Q: What does DFT (PBE) give for TaNbO5 (100) (Pmn2_1) (7.7 Å film)?
A: The E_vac − E_VBM is 6.52 eV.

Task: estimate the PET-OMat-S (machine-learned potential) result for CaSn (010) (Cmcm) (22.6 Å film).
Answer: surface energy per unit area 0.39 J m-2

Task: estimate the DFT (PBE) result for alpha-LiFeO2-type lithium indium oxide (001) (9.5 Å film).
Answer: surface energy per unit area 0.74 J m-2

Task: estimate the DFT (r2SCAN) result for the neutral Te vacancy in MgPbSeTe (R3m) (28-atom cell).
Answer: average displacement of first-nearest-neighbor atoms away from the defect site -0.075 Å and largest displacement of a host atom 0.397 Å

Task: estimate the optB88-vdW result for the (010) surface of IrPtSi2 (Pmc21) (6.0 Å film).
Answer: workfunction 3.75 eV

Q: What does DFT-LDA give for TiTaGe2Si2 (110) (F222) (8.4 Å film)?
A: The average nearest-neighbor distance ⟨dNN⟩ is 2.533 Å, the z_max − z_min of the slab's atomic positions is 7.589 Å and the shortest interatomic distance is 2.495 Å.

Task: estimate the DFT (PBE) result for HfTiN2 (110) (P4/mmm) (6.5 Å film).
Answer: DOS within ~0.2 eV of EF 0.418 states/eV per atom

Q: What does DFT (PBEsol) give for Mg6CoNi2 (P2)?
A: The V/N is 16.6 Å^3/atom.

Task: estimate the r²SCAN+D3(BJ) result for WPtTe4 (P2_1/m).
Answer: V/N 26.6 Å^3/atom

Task: estimate the rev-vdW-DF2 result for TiMoSeTe3 (P3m1).
Answer: heat of formation -0.54 eV per atom

Task: estimate the DFT (PBE) result for bismuth-I (11-20) (6.9 Å film).
Answer: E_vac − E_VBM 4.43 eV

Q: What does DFT (PBEsol) give for the (001) surface of Rh3Te4 (C2/m) (11.9 Å film)?
A: The workfunction is 4.77 eV.

Task: estimate the Tersoff (force field) result for the (11-20) surface of Si3C (R3m) (16.5 Å film).
Answer: surface energy per unit area 1.22 J m-2

Q: What does DFT (PBE) give for cubic diamond (carbon)?
A: The V/N is 5.7 Å^3/atom.
As measured, it has a volume of 5.67 Å³/atom (diffraction).

Q: What does DFT (r2SCAN) give for a neutral Co-on-Si antisite defect (next to 6 Co and 3 Ti) in TiCoSi (P31m) (27-atom cell)?
A: The DOS within ~0.4 eV of EF is 0.675 states/eV per atom.

Task: estimate the PET-OMat-S (machine-learned potential) result for a neutral Si vacancy (site 8 of 9) in Ge2Si9C (P3m1) (48-atom cell, from the pure elements).
Answer: defect formation energy 1.69 eV

Task: estimate the vdW-DF-cx result for the (100) surface of ZrGa3 (I4/mmm) (3.9 Å film) (remark: doubtful: it includes the strain energy of another functional's geometry).
Answer: surface energy per unit area 1.74 J m-2

Q: What does PBE+D3(BJ) give for a Cr atom occupying a Mo lattice site in TaMoS4 (P-6m2) (under +1% of biaxial strain in the (0001) plane, 1 in 4) (remark: doubtful)?
A: The substitutional energy is 1.00 eV.

Task: estimate the DFT (PBE) result for the neutral Tl vacancy (next to 2 In, 6 Tl and 4 Y) in Y2Tl5In (I4/mmm) (32-atom cell, from the pure elements).
Answer: defect formation energy 0.54 eV

Q: What does DFT (PBEsol) give for modified-fluorite ruthenium dioxide (001) (7.2 Å film)?
A: The workfunction is 5.06 eV.
As measured, RuO2 (P42/mnm) has a work function of 4.9 eV.

Q: What does DFT (PBEsol) give for NiPdSi2 (P2_1)?
A: The DOS within ~0.2 eV of EF is 0.297 states/eV per atom.

Task: estimate the DFT (PBE) result for monoclinic zirconia (010) (5.2 Å film).
Answer: surface energy per unit area 2.15 J m-2
As measured, ZrO2 (monoclinic, P21/c) has a mean surface energy of 1.9 J/m² (surface enthalpy, derived from experimental data).

Q: What does DFT (PBE) give for the (111) surface plane of calcium chloride (CaCl2) (Fm-3m) (3.8 Å film) (remark: doubtful: it includes the strain energy of another functional's geometry)?
A: The surface energy per unit area is 0.15 J m-2.

Q: What does DFT (PBEsol) give for Ta5NbN6 (10-10) (P-62m) (4.5 Å film)?
A: The DOS within ~0.2 eV of EF is 0.910 states/eV per atom.